PBEsol gives ilmenite-type magnesium metagermanate a volume of 10 A^3/atom. When it is measured, the volume is 9.67 Å³/atom (diffraction).